Calculated properties

At the r2SCAN meta-GGA level, Sr2CoRh3Si4 (P-4m2) shows a computed VBM–CBM gap of 0.00 eV.

According to r2SCAN+rVV10, orthorhombic Ba$_3$MnO$_4$ (Pmn2$_1$) has a volume of 21.1 Å³ per atom.

At the r2SCAN meta-GGA level, rhombohedral MnV$_2$O$_7$ (R-3) shows a magnetic moment per atom of 0.00 μB per atom.

According to HSE06 hybrid DFT, Li3N (Fm-3m) has a computed minimum direct band gap of 5.87 eV, a volumetric mass density of 1.92 g/cc and an energy relative to the most stable decomposition products of 138 meV atom⁻¹. Experimentally, Li3N (hexagonal, P6/mmm) has a density of 1.27 g/cm³ (298 K).

According to r2SCAN meta-GGA, orthorhombic PbIF (Pnma) has a r2SCAN-calculated ε$_{inf}$ of 5.34.

According to DFT (PBE), orthorhombic PrAsTe (Pnma) (remark: 4f levels left out) has a computed VBM–CBM gap of 0.13 eV.

According to r2SCAN meta-GGA, tetragonal RbBr$_3$ (I4/mcm) has a volumetric mass density of 3.57 g/cc, an energy relative to the most stable decomposition products of 34 meV atom⁻¹ and an energy of cohesion of 2.22 eV per atom.

At the DFT (PBE) level, orthorhombic Pd$_9$In (Cmmm) shows a volume of 15.8 Å³ per atom.

At the DD-r2SCANH with spin-orbit coupling level, orthorhombic RaLu$_2$O$_4$ (Cmcm) shows a computed VBM–CBM gap of 5.38 eV.

According to HSE06 hybrid DFT, orthorhombic CsGeBr$_2$Cl (Pmn2$_1$) has a computed VBM–CBM gap of 1.80 eV.

At the r2SCAN meta-GGA level, orthorhombic Ba$_2$YVO$_6$ (Cmc2$_1$) shows a volume of 17.4 Å³ per atom.

According to r2SCAN meta-GGA, monoclinic La$_2$Be$_2$TiO$_7$ (P2$_1$) has an E$_{form}$ of -3.34 eV per atom.

At the r2SCAN+rVV10 level, orthorhombic La$_4$BiO$_4$Br (Cmmm) shows a magnetic moment per atom of 0.00 μB per atom.

At the HSE06 hybrid DFT level, orthorhombic ZnIn$_2$S$_4$ (Cmc2$_1$) shows a computed VBM–CBM gap of 2.60 eV. In experiments on ZnIn2S4 (phase not stated), the band gap is 2.6 eV (single crystal, photoelectric measurements).

At the r2SCAN meta-GGA level, rhombohedral Rb$_2$Ca(CO$_3$)$_2$ (R-3m) shows a computed minimum direct band gap of 5.22 eV.

At the r2SCAN meta-GGA level, monoclinic LiBi$_2$FeS$_5$ (P2/m) shows a computed VBM–CBM gap of 1.08 eV.

At the r2SCAN+D4 level, monoclinic (NH$_2$S$_2$Cl)$_2$(S$_2$Cl$_2$)(Cl$_2$)$_2$ (C2) shows an energy relative to the most stable decomposition products of 194 meV atom⁻¹.

According to r2SCAN meta-GGA, rhombohedral NaReO$_3$ (R-3c) has a magnetic moment per atom of 0.00 μB per atom.

According to DD-r2SCANH, ferroelectric NaNO$_2$ has a computed VBM–CBM gap of 7.65 eV. In experiments on it, the optical gap is 3.14 eV (293.15 K, optical absorption edge).

According to r2SCAN+rVV10, Cs3NiO4 (I-42m) has a largest site-resolved magnetic moment of 2.12 μB, a saturation magnetisation μ_0M_s of 0.00 T and an energy gain of the FM state over the most stable alternative spin configuration of -4 meV per magnetic atom.

At the r2SCAN meta-GGA level, tetragonal LaIr$_2$SnSi (P4/nmm) shows a computed VBM–CBM gap of 0.00 eV.

According to r2SCAN+U fit to orders, Monte Carlo, trigonal BaFe$_2$O$_4$ (P-31m) (transition: Néel) has a Néel point from a spin-model fit to magnetic orders of 540 K. When BaFe2O4 (orthorhombic, Cmc21) is measured, the Néel temperature is 880 K.

At the r2SCAN meta-GGA level, orthorhombic CaAgSi$_2$ (Cmcm) shows a volume of 19.6 Å³ per atom.

According to r2SCAN meta-GGA, monoclinic BaSr$_3$P$_2$Br$_2$ (Cm) has a computed VBM–CBM gap of 1.77 eV.

At the r2SCAN+rVV10 level, tetragonal KBaGaTe$_5$ (I4) shows an E$_{form}$ of -0.94 eV per atom.

According to HSE06 hybrid DFT, orthorhombic LaTeI (Pmmn) has a computed minimum direct band gap of 2.61 eV.

At the r2SCAN meta-GGA level, triclinic KCuF$_5$ (P-1) shows a largest site-resolved magnetic moment of 0.50 μB, a saturation magnetisation μ_0M_s of 0.00 T and an energy gain of the FM state over the most stable alternative spin configuration of -8 meV per magnetic atom.

At the r2SCAN meta-GGA level, YCo2Pb (Pmma) shows a largest site-resolved magnetic moment of 2.01 μB, a saturation magnetisation μ_0M_s of 0.00 T, an unsigned degree of spin polarisation at E$_F$ of 0.0 % and an energy gain of the FM state over the most stable alternative spin configuration of -14 meV per magnetic atom.

According to r2SCAN meta-GGA, orthorhombic CuFeS$_2$ (Pmc2$_1$) has a magnetic moment per atom of 0.00 μB per atom.

According to r2SCAN+rVV10, rhombohedral Na$_3$Cu$_8$Se$_8$ (R-3m) has a magnetic moment per atom of 0.00 μB per atom.

At the r2SCAN+U level, monoclinic KFeCrO$_4$ (Cc) shows a magnetic moment per atom of 0.43 μB per atom.

According to r2SCAN+U, monoclinic Li$_3$FeO$_4$ (C2) has a largest site-resolved magnetic moment of 3.32 μB and a saturation magnetisation μ_0M_s of 0.26 T.